DFT-LDA predicts that NbCo (P-6m2) has an atomic volume of 13.7 Å³ per atom. DFT-LDA gives rhombohedral ScAlO3 (R32, no. 155) (-0.75% biaxial strain in the (10-10) plane) an atomic volume of 9.7 Å³ per atom. Measurements on unstrained ScAlO3 (Pnma) find a volume of 9.30 Å³/atom (293 K, diffraction). GGA-PBE predicts that orthorhombic CoNi3Si8 (Pmmm, no. 47) (-2% biaxial strain in the (001) plane) has an atomic volume of 12.9 Å³ per atom. r²SCAN gives RuW7 (Im-3m) (+1.6% uniaxial strain along [111]) an atomic volume of 15.6 Å³ per atom.